Calculated properties

With r²SCAN, we obtain for monoclinic Sc3Ga2N5 (C2/m) (on the lattice of Sc3Al2N5) a theoretical smallest direct gap of 1.906 eV.

With PBE, we obtain for orthorhombic MgAuP (Pnma) (remark: without LO-TO splitting) a highest phonon wavenumber at q = 0 (without LO–TO splitting) of 323 cm-1.

Calculations on rhombohedral PbGa5P4 (R3m) with SevenNet-0 (machine-learned potential) yield an isotropic shear modulus μ (Hill approximation) of 14.80 GPa, a polycrystalline Young's modulus (Hill) of 40.68 GPa, a stiffness matrix element C11 of 80.25 GPa, a stiffness matrix element C12 of 40.63 GPa, a stiffness matrix element C13 of 39.73 GPa and a stiffness matrix element C33 of 84.21 GPa.

Calculations on monoclinic SiCO4 (P2) with r²SCAN (remark: doubtful: it includes the strain energy of another functional's geometry) yield a ΔEf of -1.95 eV per atom.

With PBE, we obtain for monoclinic ZnAl2Se2Te2 (C2) a volume of 28.7 Å^3/atom.

With PBE, we obtain for monoclinic WMo3S5Se3 (Cm) (+1.5% biaxial strain in the (100) plane) a theoretical VBM–CBM gap of 0.73 eV.

With PBEsol, we obtain for tetragonal WCrO6 (P4cc) (at 2.5 GPa) (remark: doubtful) a unit-cell parameter a of 4.933 angstrom, a c-axis length of 7.894 angstrom, a theoretical density of 5.738 g/cm3, an average nearest-neighbor distance of 1.729 angstrom and a Cr-site bond length averaged over the 5 nearest neighbours of 1.742 angstrom.

Calculations on hexagonal LaHg2 (P6/mmm) with PBEsol yield an electronic DOS in a window of about ±0.2 eV centered on the Fermi energy of 0.691 states/eV per atom, a mean Fermi velocity ⟨vF⟩ of 5.594 10⁵ m/s, an unscreened plasma energy averaged over polarisation directions of 5.096 eV, an in-plane Drude plasma frequency of 4.396 eV, a bare c-axis plasma frequency ωp,c of 6.264 eV and a mean ρ0 × λ over crystal directions of 11.83 10⁻¹⁶ Ω m².

With MACE-MPA-0 (machine-learned potential), we obtain for tetragonal WMoO6 (P4mm) (-1% biaxial strain in the (001) plane) a volume of 14.4 Å^3/atom.

Calculations on 2H-SnS2 (P-3m1) (+1.8% shear strain between [1-100] and [0001]) with r2SCAN+rVV10 yield a strain energy Es of 0.200 meV/atom and a σ_shear of 0.154 GPa.

Calculations on ZnTe (P63mc) (+1.5% uniaxial strain along [11-20]) with HSE06@PBE yield a theoretical VBM–CBM gap of 2.18 eV. Measurements on unstrained ZnTe (zinc blende, F-43m) find a band gap of 2.25 eV.

Calculations on La2GaAlO6 (R-3) with PBE yield a ΔEf of -2.96 eV per atom.

With PBEsol, we obtain for hexagonal NaLiBa6N2 (P-6m2) (+3% biaxial strain in the (0001) plane) an electronic DOS in a window of about ±0.2 eV centered on the Fermi energy of 0.768 states/eV per atom, a strain energy Es of 6.130 meV/atom and an average in-plane stress (tensile positive) of 0.799 GPa.

Calculations on HfMoCN (P3m1) with PET-OMat-S (machine-learned potential) yield a volume of 11.2 Å^3/atom.

With r²SCAN, we obtain for CuAu-ordered Ga2AsSb a theoretical VBM–CBM gap of 0.26 eV. Measurements on GaAs0.5Sb0.5 (alloy, F-43m) find a band gap of 0.81 eV.

With LDA (VWN), we obtain for tetragonal Ti3TaNb4Ru8 (P4mm) (at 4 GPa) a theoretical VBM–CBM gap of 0.00 eV.

With PBE, we obtain for monoclinic MoFeB8 (C2/m) (-1.5% uniaxial strain along [010]) a unit-cell parameter a of 7.380 angstrom, a lattice constant b of 2.961 angstrom, a c-axis length of 7.292 angstrom, a theoretical density of 5.018 g/cm3, an average nearest-neighbor distance of 1.809 angstrom and a shortest center-to-vertex distance in the B coordination polyhedron of 1.719 angstrom.

With r²SCAN, we obtain for LaAlO3 (Imma) (+2.4% biaxial strain in the (001) plane) a theoretical VBM–CBM gap of 4.22 eV. Experiment gives unstrained LaAlO3 (amorphous) a band gap of 5.6 eV.

Calculations on rock-salt tantalum nitride with WC yield a theoretical VBM–CBM gap of 0.00 eV. Experiment gives it a band gap of 0 eV (NaCl type, a metal, no gap).

With revTPSS, we obtain for Hf2ZrC3 (P-3m1) an electronic DOS in a window of about ±0.2 eV centered on the Fermi energy of 0.143 states/eV per atom.

With GW (G0W0@PBE), we obtain for lonsdaleite (carbon) a theoretical smallest direct gap of 6.671 eV. Experimentally, C (Fd-3m) has a smallest direct gap of 7.3 eV (ultraviolet reflectance with Kramers-Kronig analysis).

With PBE, we obtain for tetragonal Mn2GaAlGe2 (P4mm) (-2.4% biaxial strain in the (110) plane, other dimensions held) a theoretical VBM–CBM gap of 0.00 eV.

With SevenNet-0 (machine-learned potential), we obtain for tetragonal Mo6PtAl (P-4m2) a stiffness matrix element C44 of 51.18 GPa.

With PBEsol, we obtain for tetragonal MnFe (P4/mmm) (+1.6% uniaxial strain along [001]) (remark: doubtful) a lowest Γ-point phonon frequency excluding acoustic modes (imaginary reported as negative) of 159.2 cm-1.